First-principles data

compound; space group; case; expt.; method; average volume per atom [Å³ per atom]
cubic BaNbO3; -; -; volume = 13.18 Å³/atom (diffraction); DFT-LDA; 13.2
GaBP2; P-4m2; at 4 GPa; -; HSE; 15.1